Simulation summary

Compound	Space group	System	experiment	Method	Result
Ac$_{2}$Ge$_{2}$O$_{7}$	#227	carriers: holes	-	HSE	HSE06 hole effective mass along the lightest direction 0.99 m_e; largest principal hole effective mass (HSE06) 0.99 m_e; HSE06 hole DOS mass 0.85 m_e; assured DOS mass m$_{d}$* for holes from HSE06 0.85 m_e; hole Fermi surface complexity factor (HSE06) 0.8; assured N$_{v}$*K* for holes (HSE06) 0.8
BeSiS3	I-42d	-	-	r2SCAN+rVV10	volume per atom 17.9 Å³ per atom
Li$_{2}$BaGa$_{2}$O$_{2}$N$_{2}$	#84	-	-	r²SCAN	net spin moment 0.00 μ_B/atom
Mg4HgS5	I4/m	-	-	HSE	calculated smallest direct band-gap energy E$_{g}$,dir 2.11 eV
Ac2Cu2O5	Ima2	-	-	Boltzmann equation in r2SCAN+U	wave-like tunneling fraction of the lattice thermal conductivity at room temperature from the Boltzmann transport equation with r2SCAN+U 23.98 %; r2SCAN+U average phonon linewidth-to-frequency ratio at room temperature 6.4 %
DyMgB₄ (001)	No. 65	-	-	r²SCAN	vacuum work function 3.53 eV
Tl$_{2}$SnCl$_{6}$ (thallium hexachlorostannate)	#225	-	volume = 27.53 Å³/atom (diffraction)	r²SCAN	volume per atom 27.9 Å³ per atom
sinoite (disilicon dinitride oxide)	-	-	-	DD-RSH-CAM	calculated energy gap 8.24 eV